DFT results

DFT (r2SCAN) run on Pd2PtC2 in C2 finished: density of states N(E) averaged over approximately EF ± 0.2 eV = 0.425 states/eV per atom
SevenNet-0+D3(BJ) (machine-learned potential) run on AgCd2GaS2Se2 in Cm finished: mean atomic volume = 25 Å^3/atom
PET-OMAD-S (machine-learned potential) run on Y4Pt4GaSn in P4/mnc finished: ΔEf = -1.1 eV per atom
DFT-PBEsol run on Cs2InBiBr6 in Fm-3m, +2% biaxial strain in the (001) plane finished: directionally averaged hole effective mass (harmonic mean) = 0.061 m_0, E_strained − E_unstrained = 4.063 meV/atom, average in-plane normal stress (+ tensile, − compressive) = 0.807 GPa
rVV10 run on C3Br6 in P-1 (remark: doubtful) finished: directionally averaged hole effective mass (harmonic mean) = 2.275 m_0
DFT (r2SCAN) run on Rh6SnPb in C2/m, C2/m order finished: density = 12.67 g/cm³, average nearest-neighbour interatomic distance = 2.740 angstrom, unit-cell parameter a = 12.72 angstrom, cell parameter along the b axis = 7.626 angstrom, unit-cell edge length c = 8.057 angstrom, ∠(a, c) of the conventional cell = 108.4 deg
hybrid DFT (HSE06) run on Ge2N2O in Cmc2_1, +1.12% shear strain between [100] and [010] finished: calculated electronic band gap = 4.5 eV
DFT-PBEsol run on FeRh4AuGa2 in P4/mmm, +3% biaxial strain in the (001) plane, other dimensions held finished: E_strained − E_unstrained = 29.21 meV/atom, average in-plane normal stress (+ tensile, − compressive) = 10.70 GPa
HSE06+D3 run on MgAl2SnO6 in P-3m1, at 3 GPa finished: mean atomic volume = 11 Å^3/atom
DFT-PBEsol run on YInOSe2 in P4/nmm finished: calculated direct band gap = 0.725 eV
PET-MAD-S 1.6 (machine-learned potential) run on Cs3InF6 in Fm-3m finished: ΔEf = -3.0 eV per atom
DFT-PBEsol run on corundum-type Mg4Ta2O9 in P-3c1, +1.5% biaxial strain in the (0001) plane, other dimensions held (remark: doubtful) finished: directionally averaged hole effective mass (harmonic mean) = 2.802 m_0
optB88-vdW run on COTe in R3m, at 1 GPa finished: frequency of the lowest Γ-point optical mode (negative values denote imaginary frequencies) = 110.8 cm^-1
DFT (LDA) run on HfCuSn in P6_3mc (remark: doubtful: the k-mesh, or the interpolation on it, may be too coarse) finished: density of states N(E) averaged over approximately EF ± 0.2 eV = 0.388 states/eV per atom
CHGNet 0.3.0 (machine-learned potential) run on BaCaRh2O8 in C2 finished: frequency of the lowest Γ-point optical mode (negative values denote imaginary frequencies) = -36.28 cm^-1
DFT (r2SCAN) run on FeCuGa2 in P4/mmm (remark: doubtful: it relaxed to a cell whose proportions differ from the given one's by over 8%) finished: density of states N(E) averaged over approximately EF ± 0.2 eV = 0.345 states/eV per atom, Fermi-surface average of vF = 6.062 10⁵ m/s, electron spin polarization in an energy window around EF = -19.53 %, maximum local spin moment = 2.467 μB
BEEF-vdW run on Y4Hf2As5P in Cm finished: calculated electronic band gap = 0.0 eV
DFT (r2SCAN) run on ordered Ba0.25Ca0.75S in Cmmm, P-1 order finished: energy relative to the Cmmm ordering = -0.005 meV/atom
DFT (r2SCAN) run on FeCoPd4Ni5 in Cm, -1.5% biaxial strain in the (001) plane finished: density of states N(E) averaged over approximately EF ± 0.4 eV = 0.831 states/eV per atom, electron spin polarization in an energy window around EF = -66.18 %, maximum local spin moment = 3.253 μB, E_strained − E_unstrained = 4.853 meV/atom, average in-plane normal stress (+ tensile, − compressive) = -4.253 GPa
HLE16 run on K2CdSnBr6 in R3 finished: electron effective mass = 0.45 m_0
PET-OMAD-S (machine-learned potential) run on CdAlPS in R3m finished: K0 = 72 GPa
SevenNet-0 (machine-learned potential) run on MoPt3 in Pm-3m, +0.75% biaxial strain in the (001) plane finished: mean atomic volume = 16 Å^3/atom
N12 run on MgV2O4 in I4_1/amd, at 5 GPa finished: mean atomic volume = 10 Å^3/atom [measured: MgV2O4 (Fd-3m) at ambient pressure: volume 10.66 Å³/atom (diffraction)]
DFT-PBEsol run on CaZn2O3 in Pmmn finished: electron effective mass = 0.29 m_0
r2SCAN+rVV10 run on GeSbTe3 in R3m, +3% biaxial strain in the (0001) plane finished: mean atomic volume = 31 Å^3/atom
DFT (r2SCAN) run on Cs2SiF6 in Fm-3m finished: mean atomic volume = 19 Å^3/atom [measured: volume 19.52 Å³/atom (diffraction)]
DFT (LDA) run on Mg5HgS4Te2 in P3m1 finished: electron effective mass = 0.16 m_0
PET-OMat-S (machine-learned potential) run on Ba3RhC3N3 in P63/m finished: mean atomic volume = 22 Å^3/atom
DFT (r2SCAN) run on RhCo2Ni8 in C2/m, -2.4% biaxial strain in the (010) plane, other dimensions held finished: magnetization M = 0.9 μB per atom
DFT-PBEsol run on Ta3HgN in Cmcm (remark: without LO-TO splitting) finished: top zone-centre optical mode = 669 cm^-1
DFT-PBEsol run on Cd3Mg3Se2Te4 in Cm finished: ΔEf = -0.7 eV per atom
DFT (r2SCAN) run on BaSrTiRuO6 in F-43m, +4.5% uniaxial strain along [111] finished: magnetization M = 0.2 μB per atom